First-principles data

Formula; Space group; Case; Functional; Remark; Result; experimental value
orthorhombic TiWCoAl3 intermetallic; Amm2; -; SevenNet-0 (machine-learned potential); doubtful: it relaxed to a cell whose proportions differ from the given one's by over 8%; heat of formation -0.37 eV per atom; -
cubic vanadium iron antimonide VFeSb; F-43m; -; r²SCAN; without LO-TO splitting; highest phonon wavenumber at q = 0 (without LO–TO splitting) 281 cm^-1; -
LiAg2; P2/m; -; SevenNet-l3i5 (machine-learned potential); -; atomic volume 16.8 Å3/atom; -
YbAu2In; Fm-3m; -; PBEsol; doubtful; "density of electronic states g(E) within roughly 0.2 eV on either side of the Fermi level 0.370 states/eV per atom; ⟨vF⟩ 10.05 10⁵ m/s"; -
orthorhombic titanium tantalum vanadium oxide Ti2TaVO8; Pmm2; +1.5% shear strain between [100] and [001]; PBE; -; "density of electronic states g(E) within roughly 0.4 eV on either side of the Fermi level 0.263 states/eV per atom; spin polarization around the Fermi energy 47.98 %; max. atomic spin moment ms 1.504 μB"; -
LiInO2; I41/amd; -1% uniaxial strain along [001]; HSE06@PBE; -; computed minimum vertical band gap 4.083 eV; -
cubic NiTi2 intermetallic; Fm-3m; -; optB86b-vdW; -; atomic volume 16.2 Å3/atom; NiTi2 (Fd-3m): volume 14.94 Å³/atom (diffraction)
trigonal copper aluminum gallium oxide Cu4AlGa3O8; P-3m1; -; SevenNet-l3i5 (machine-learned potential); -; "elastic stiffness constant C44 30.73 GPa; Voigt-Reuss-Hill Poisson ratio ν_VRH 0.334; speed of sound (longitudinal, polycrystalline) 6.378 km/s; shear sound speed (polycrystalline) 3.185 km/s; Debye temperature from elastic constants 477.6 K"; -
orthorhombic hafnium zirconium titanium oxide HfZr2TiO8; Pmm2; at 10 GPa; PBEsol+U; -; computed minimum vertical band gap 3.414 eV; -
MoP; P-6m2; +0.8% uniaxial strain along [0001]; optB88-vdW; -; atomic volume 14.9 Å3/atom; unstrained MoP (P-6m2): volume 14.35 Å³/atom (diffraction)
rhombohedral sodium tantalum niobium oxide Na2TaNbO6; R3; +2% biaxial strain in the (0001) plane, other dimensions held; r²SCAN; -; "average nearest-neighbor distance 2.030 Å; shortest Na–X distance (X in the first shell) 2.493 Å; d_max from Na to its first coordination shell 2.578 Å"; -
Ta10Ge3Si3; Fmm2; -; PET-OMat-S (machine-learned potential); without LO-TO splitting; highest phonon wavenumber at q = 0 (without LO–TO splitting) 413 cm^-1; -